Computed values

At the DFT (PBEsol) level, rubidium thallium terbium sulfide (Rb2TlTb3S6) (space group C2/m) (at a pressure of 1 GPa) shows a largest spin moment on one atom of 5.861 μB.
At the rev-vdW-DF2 level, PF3 (space group P63) (at a pressure of 2 GPa) shows a lattice constant a of 5.430 Å, a lattice constant c of 4.607 Å, a density of 2.484 g/cm³, a mean distance to the nearest neighbour of 1.610 Å, a shortest distance from P to its first shell of neighbours of 1.610 Å and a longest distance from P to its first shell of neighbours of 1.610 Å.
At the HSE06+D3 level, C3H8ClNO4 (space group P21/c) (at a pressure of 4 GPa) shows a longest distance from N to its first shell of neighbours of 1.026 Å and a change in volume of -14.40 %.
At the MACE-MPA-0 (machine-learned potential) level, the Fe-Rh-Pt-Ni compound Fe2Rh3Pt2Ni (space group Pmm2) shows a shear modulus (Hill average) of 94.56 GPa, a Young's modulus (Hill average) of 247.4 GPa, a Poisson's ratio (Hill average) of 0.308, a longitudinal speed of sound in a polycrystal of 5.112 km/s, a transverse speed of sound in a polycrystal of 2.691 km/s and an elastic Debye temperature of 373.3 K.
According to evGW@r2SCAN, InSb3S2Te4 (space group Pm) (ε_biax = +1% in the (001) plane) has a theoretical band gap of 0.6 eV.
At the hybrid DFT (HSE06) level, Pd2CoNi4 (space group Imm2) (on the lattice of Fe2CoNi4) shows a density of states within about 0.2 eV of the Fermi level of 0.324 states/eV per atom, a spin polarisation near the Fermi level of -32.45 % and a largest spin moment on one atom of 2.190 μB.
According to PBEsol+DMFT, C40 TiSi2 (space group P6222) (under uniaxial strain of +0.5% in the [1-100] direction) has a theoretical band gap of 0.0 eV. Measurements on unstrained TiSi2 (ε) find a band gap of 0 eV (metallic, no gap).
At the DFT (r2SCAN) level, the Sr-Cd-Bi compound Sr2CdBi2 (space group Cmc21) shows a formation energy of -0.9 eV/atom.
At the DFT (r2SCAN) level, ordered Cd0.6Mg0.4S0.6Te0.4 (space group I-4m2) shows a shear modulus (Hill average) of 16.17 GPa, a Young's modulus (Hill average) of 43.82 GPa, an elastic constant C11 of 79.99 GPa, an elastic constant C12 of 30.68 GPa and an elastic constant C13 of 44.06 GPa.
According to vdW-DF-C09, hafnium titanium tin sulfide (Hf2Ti2SnS10) (space group C2/m) has a theoretical band gap of 0.4 eV.
At the DFT (r2SCAN) level, vanadium boride (V2B) (space group I4/mcm) (at a pressure of 10 GPa) shows a density of states within about 0.2 eV of the Fermi level of 0.548 states/eV per atom.
According to HLE16, Tl2SCl4Br2 (space group I4/mmm) has a mean electronic relative permittivity of 3.622 and a long-wavelength refractive index (mean over directions) of 1.903.
At the DFT (r2SCAN) level, Ga2InB2As5 (space group Imm2) (remark: doubtful: the gap is so narrow that the bands may be inverted) shows a hole mass (harmonic mean over directions) of 0.355 m_e.
According to hybrid DFT (HSE06), Sc2C3N6 (space group R-3c) (at a pressure of 10 GPa) has a volume of 12 Å³/atom.
According to DFT (PBEsol), CrCo2B4 (space group Immm) has an elastic Debye temperature of 888.9 K.
At the TASK level, Ag2Cr2SnS6 (space group C2/m) (C2/m order with 33% unlike pairs) shows a net magnetic moment of 0.5 μB/atom.
According to DFT (PBEsol), In4AlN3Sb2 (space group Cm) has a density of states within about 0.2 eV of the Fermi level of 0.162 states/eV per atom.
At the DFT (r2SCAN) level, Ge4SSe2Te (space group P2/m) (at 1.5 GPa) shows a volume of 22 Å³/atom.
According to SevenNet-0 (machine-learned potential), tin bismuth sulfide (SnBi4S7) (space group Cm) (under uniaxial strain of -3% in the [100] direction) has an energy relative to the unstrained cell of 1.838 meV/atom and a uniaxial stress, positive in tension of -0.714 GPa.
According to SG4, the La-Co-Sn compound La9Co2Sn3 (space group P-3m1) has a volume of 29 Å³/atom.
At the DFT (PBEsol) level, FeMn2Ni (space group P2/m) (remark: doubtful) shows a net magnetic moment of 0.4 μB/atom.
At the DFT (r2SCAN) level, the Hf-Mn compound Hf4Mn (space group Ibam) (ε_biax = +1% in the (001) plane) shows a net magnetic moment of 0.3 μB/atom.
At the rVV10 level, C7H5Br2NO2 (space group P-1) (at 1 GPa) shows a volume of 11 Å³/atom. Experimentally, C7H5Br2NO2 (P-1) at ambient pressure has a volume of 12.35 Å³/atom (293 K, diffraction).
According to DFT (r2SCAN), Ga2GeN (space group P63/mmc) (at 6 GPa) has a density of states within about 0.2 eV of the Fermi level of 0.296 states/eV per atom.